Computed values

When rhombohedral As5BGa4 (R3m) (-1% strain applied along the [11-20] axis) is calculated with PBEsol (remark: without LO-TO splitting), the highest-frequency Γ mode without LO–TO splitting is 615 1/cm. When PdSi2P3 (Imm2) is calculated with MACE-MPA-0 (machine-learned potential) (remark: without LO-TO splitting), the highest-frequency Γ mode without LO–TO splitting is 408 1/cm. We ran PET-MAD-S 1.6 (machine-learned potential) on monoclinic MgSn2Te4Zn (C2/m) (remark: without LO-TO splitting) and found that its highest-frequency Γ mode without LO–TO splitting is 191 1/cm. We ran r²SCAN on tetragonal BaCu2O2 (I41/amd) (remark: without LO-TO splitting) and found that its highest-frequency Γ mode without LO–TO splitting is 612 1/cm. We ran rVV10 on trigonal GeSSe (P-3m1) (remark: without LO-TO splitting) and found that its highest-frequency Γ mode without LO–TO splitting is 333 1/cm. We ran PBEsol on tetragonal Nb2RuTi2 (I4/mmm) (remark: without LO-TO splitting) and found that its highest-frequency Γ mode without LO–TO splitting is 314 1/cm. When Nb2AuB2 (Cmmm) is calculated with PET-OMAD-S (machine-learned potential) (remark: without LO-TO splitting), the highest-frequency Γ mode without LO–TO splitting is 916 1/cm. We ran PBEsol on InGaN2 (R3m) (remark: without LO-TO splitting) and found that its highest-frequency Γ mode without LO–TO splitting is 682 1/cm. When rhombohedral In2MgO6Sn (R3) (+1% [1-100] uniaxial strain, lateral dimensions fixed) is calculated with r²SCAN (remark: without LO-TO splitting), the highest-frequency Γ mode without LO–TO splitting is 626 1/cm. We ran PBEsol on α-B6O (remark: without LO-TO splitting) and found that its highest-frequency Γ mode without LO–TO splitting is 1149 1/cm. When cubic Cu6Ga2N (Fm-3m) is calculated with PET-OMAD-S (machine-learned potential) (remark: without LO-TO splitting), the highest-frequency Γ mode without LO–TO splitting is 484 1/cm. When Zr2GeC (R3m) (on the lattice of Ti2GeC) is calculated with PBEsol (remark: without LO-TO splitting), the highest-frequency Γ mode without LO–TO splitting is 713 1/cm. We ran PBEsol on NaCdIrH6 (F-43m) (at 2.5 GPa) (remark: without LO-TO splitting) and found that its highest-frequency Γ mode without LO–TO splitting is 2097 1/cm. We ran bond-order (force field) on orthorhombic ordered Cd0.75Zn0.25Te (Amm2) (-3% strain applied along the [100] axis) (remark: without LO-TO splitting) and found that its highest-frequency Γ mode without LO–TO splitting is 227 1/cm. We ran PBEsol on V2AgGa (P4/mmm) (remark: without LO-TO splitting) and found that its highest-frequency Γ mode without LO–TO splitting is 276 1/cm. We ran PBEsol on ScCd3AlO6 (R3m) (on the lattice of ScZn3AlO6) (remark: without LO-TO splitting) and found that its highest-frequency Γ mode without LO–TO splitting is 910 1/cm. We ran PBEsol on rhombohedral LaPdZn2 (R3m) (remark: without LO-TO splitting) and found that its highest-frequency Γ mode without LO–TO splitting is 204 1/cm. We ran HSE06 on rhombohedral Mo4Ti (R-3m) (at the lattice parameters of CrMo4) (remark: without LO-TO splitting) and found that its highest-frequency Γ mode without LO–TO splitting is 315 1/cm. When rhombohedral ordered SnS0.5Te0.5 (R-3m) is calculated with r²SCAN (remark: without LO-TO splitting), the highest-frequency Γ mode without LO–TO splitting is 211 1/cm. When monoclinic CdSSeZn (Cm) is calculated with r2SCAN+D3(BJ)-ATM (remark: without LO-TO splitting), the highest-frequency Γ mode without LO–TO splitting is 303 1/cm. When hexagonal TeZn (P6422) (+1.2% (11-20) biaxial strain) is calculated with bond-order (force field) (remark: doubtful: it relaxed to a cell whose proportions differ from the given one's by over 8%; without LO-TO splitting), the highest-frequency Γ mode without LO–TO splitting is 248 1/cm. As measured, unstrained TeZn (zinc blende, F-43m) has a highest zone-centre phonon of 177 cm⁻¹ (single crystal, 300 K, off-resonance Raman). When Li2TlPO4 (I-42m) is calculated with PBEsol (remark: without LO-TO splitting), the highest-frequency Γ mode without LO–TO splitting is 955 1/cm. When hexagonal LaPt4Zn (P-6m2) is calculated with SG4 (remark: without LO-TO splitting), the highest-frequency Γ mode without LO–TO splitting is 236 1/cm. We ran PBEsol on Sc3CoAl3Ge2 (P-62m) (+0.5% biaxial strain in the (10-10) plane) (remark: without LO-TO splitting) and found that its highest-frequency Γ mode without LO–TO splitting is 386 1/cm. When monoclinic Bi2Ni (C2/m) is calculated with HSE06 (remark: without LO-TO splitting), the highest-frequency Γ mode without LO–TO splitting is 207 1/cm. We ran PBEsol on rhombohedral As2Ga7P2Sb3 (R3m) (at the lattice parameters of In7P2As2Sb3) (remark: without LO-TO splitting) and found that its highest-frequency Γ mode without LO–TO splitting is 267 1/cm. We ran LDA on VPt (P4/mmm) (+4.5% biaxial strain in the (100) plane, other dimensions held) (remark: without LO-TO splitting) and found that its highest-frequency Γ mode without LO–TO splitting is 162 1/cm. When rhombohedral Al2In2P3Sb (R3m) (+1% (11-20) biaxial strain) is calculated with PBEsol (remark: without LO-TO splitting), the highest-frequency Γ mode without LO–TO splitting is 420 1/cm. When orthorhombic AuPtRhZr (Pmmm) is calculated with PET-MAD-S 1.6 (machine-learned potential) (remark: without LO-TO splitting), the highest-frequency Γ mode without LO–TO splitting is 186 1/cm. We ran HSE06 on cubic Al3Zr (at the lattice parameters of ZrPt3) (remark: without LO-TO splitting) and found that its highest-frequency Γ mode without LO–TO splitting is 362 1/cm. We ran HISS on trigonal Al2Co2Si (P-3m1) (remark: without LO-TO splitting) and found that its highest-frequency Γ mode without LO–TO splitting is 403 1/cm. When InSb-IV (Cmcm) (+2.4% strain applied along the [100] axis) is calculated with r²SCAN (remark: without LO-TO splitting), the highest-frequency Γ mode without LO–TO splitting is 164 1/cm. Measurements on unstrained InSb (zinc blende, F-43m) find a highest zone-centre phonon of 180 cm⁻¹ (Raman spectroscopy).